DFT results

crystal & symmetry & case & functional & remark & result & measured \\
\hline
Ni3AuIn2 & P-3m1 & - & PBE & - & average volume per atom 15.1 Å³/atom & - \\
AgAu2Sb & R-3m & at 4.5 GPa & PBEsol & - & average volume per atom 18.4 Å³/atom & - \\
Al2YLaO6 & I-42m, #121 & - & PBEsol & - & calculated band gap 3.62 eV & - \\
ordered Cd0.5Hg0.5S & P3m1, #156 & - & PET-OMat-S (machine-learned potential) & - & B_0 51 GPa & - \\
ordered Ba0.5Ca0.5HfO3 & Fm-3m, #225 & - & LDA & - & formation energy from the elements -3.71 eV atom⁻¹ & - \\
SiGe & P3m1 & -1.5% biaxial strain in the (11-20) plane & MACE-MPA-0 (machine-learned potential) & - & average volume per atom 21.3 Å³/atom & - \\
ordered AlAs0.5Sb0.5 & P3m1, #156 & - & PBEsol & without LO-TO splitting & highest Γ-point phonon frequency 354 cm^-1 & - \\
CuGaSTe & I212121 & - & PET-OMAD-S (machine-learned potential) & - & average volume per atom 22.3 Å³/atom & - \\
bixbyite In2O3 & Ia-3 & - & r2SCAN+D4 & - & calculated direct band gap 1.638 eV & band gap 2.8 eV (cubic, direct) \\
Al3Ag & P4/mmm, #123 & -3% (001) biaxial strain & LDA & - & energy difference ΔE with respect to the unstrained lattice 19.51 meV atom⁻¹; mean biaxial stress (tension positive) -7.108 GPa & - \\
Pd3TeSe5 & P3m1, #156 & - & PBE+D3(BJ) & - & calculated density 7.770 g/cm3; mean nearest-neighbour distance 2.557 Å; a 3.810 Å; cell parameter along the c axis 14.31 Å; ⟨d⟩ from the Pd site to its 6 NNs 2.562 Å & - \\
NiCo3Fe & Cm, #8 & -0.75% (001) biaxial strain & EAM (force field) & - & energy difference ΔE with respect to the unstrained lattice 0.668 meV atom⁻¹; mean biaxial stress (tension positive) -1.515 GPa & - \\
cubic Laves phase Cr2Nb & - & +3% (001) biaxial strain & SevenNet-l3i5 (machine-learned potential) & - & average volume per atom 14.3 Å³/atom & unstrained Cr2Nb (Fd-3m): volume 14.13 Å³/atom (diffraction) \\
Ga2AsBr & R3m, #160 & -0.5% (0001) biaxial strain & PBE0@PBE & doubtful: the step to a band edge, which was taken from another method's bands, may not hold here & calculated band gap 2.40 eV & - \\
Nb2TaCN2 & Cm, #8 & - & AM05 & - & electronic density of states near the Fermi level (within about 0.2 eV) 0.434 states/eV per atom & - \\
grattarolaite (Fe3PO7) & - & -1.2% (0001) biaxial strain & LDA+U & not the ground state & net magnetization 1.36 Bohr magnetons per atom & - \\
CdHgSSe & R3m & -1.5% uniaxial strain along [0001], other dimensions held & Stillinger-Weber (force field) & - & energy difference ΔE with respect to the unstrained lattice 1.897 meV atom⁻¹; uniaxial stress σ (positive in tension) -1.546 GPa & - \\
Nb3W4Mo & Cmm2 & - & vdW-DF & - & average volume per atom 17.3 Å³/atom & - \\
GeS & - & freestanding sheet, keeping the GeSe lattice & HSE06 & - & calculated direct band gap 2.130 eV & - \\
1T-PdTe2 & - & -2% (0001) biaxial strain & PBE & without LO-TO splitting & highest Γ-point phonon frequency 183 cm^-1 & - \\
fcc Al & - & under 3 GPa & r²SCAN & - & calculated band gap 0.00 eV & Al (Fm-3m) at ambient pressure: band gap 0 eV (a metal, no gap) \\
GeSSe & C2, #5 & - & r²SCAN & - & formation energy from the elements -0.18 eV atom⁻¹ & - \\
Mg4As2S & P-6m2, #187 & ordered, space group P-6m2, 100% unlike pairs & HSE06 & - & calculated band gap 1.30 eV & - \\
ordered Ga1.5Al0.5NP & Cmm2, #35 & - & revPBE+D3(BJ) & doubtful: it includes the strain energy of another functional's geometry & formation energy from the elements -0.39 eV atom⁻¹ & - \\